{"compound": "hexagonal As1 Hf1 Mo1", "space_group": "P-62m", "method": "r²SCAN+SOC", "remark": "doubtful: it includes the strain energy of another functional's geometry", "formation energy [eV per atom]": -0.7}
{"compound": "KAs2", "space_group": "C2/m", "system": "Ba substituting for K, 1 in 12", "method": "PET-MAD-S 1.6 (machine-learned potential)", "substitution energy [eV]": -0.9}
{"compound": "monoclinic Al2 Co1 Ru7 Ti6", "space_group": "C2", "method": "DFT (r2SCAN)", "density of states within about 0.4 eV of the Fermi level [states/eV per atom]": 0.264, "energy of mixing from Ti3Ru4Al and Ti3Co4Al in the I4/mmm structure [meV/atom]": -0.373}
{"compound": "HfCoNi4", "space_group": "F-43m", "method": "DFT (r2SCAN)", "density of states within about 0.4 eV of the Fermi level [states/eV per atom]": 0.806, "spin polarisation near the Fermi level [%]": -39.17, "largest spin moment on one atom [μB]": 1.830}
{"compound": "tetragonal Co4 Fe5", "space_group": "I4/mmm", "system": "(110)-oriented surface, d_slab = 11.9 Å", "method": "DFT (PBEsol)", "work function [eV]": 5.0}
{"compound": "cubic Mn1 Sb2", "space_group": "Pa-3", "method": "vdW-DF-cx", "density of states within about 0.4 eV of the Fermi level [states/eV per atom]": 0.572, "spin polarisation near the Fermi level [%]": -40.18, "largest spin moment on one atom [μB]": 3.092, "lab value": "Mn1 Sb2 (Pnnm): ordered moment 2.7 μB (for Mn, 4 K, powder neutron diffraction)"}
{"compound": "orthorhombic Ag2 Ge1 S1 Te2", "space_group": "Cmc21", "method": "hybrid DFT (HSE06)", "volume [Å³ per atom]": 28}
{"compound": "trigonal Au1 Pd2 Te6", "space_group": "P-31m", "method": "PET-OMAD-S (machine-learned potential)", "shear modulus (Hill average) [GPa]": 29.90, "Young's modulus (Hill average) [GPa]": 78.96, "elastic constant C11 [GPa]": 124.1, "elastic constant C12 [GPa]": 50.25, "elastic constant C13 [GPa]": 57.57, "elastic constant C33 [GPa]": 87.34}
{"compound": "orthorhombic Al8 Co3 Ru1 Ta2 Ti2", "space_group": "Fmm2", "method": "DFT (r2SCAN)", "calculated band gap [eV]": 0.0}
{"compound": "cubic Co3 Fe1", "space_group": "Pm-3m", "method": "MACE-MPA-0 (machine-learned potential)", "remark": "doubtful: the cell and its end members may not have kept one structure", "energy of mixing from Fe and Co in the Fm-3m structure [meV/atom]": -12.11}
{"compound": "1T-NbS2", "space_group": "P-3m1", "method": "HSE06+D3(BJ)", "density of states within about 0.4 eV of the Fermi level [states/eV per atom]": 0.422}
{"compound": "tetragonal Bi2 O1 Sc4", "space_group": "I4/mmm", "system": "(100)-oriented surface, d_slab = 6.4 Å", "method": "hybrid DFT (HSE06)", "calculated band gap [eV]": 0.0}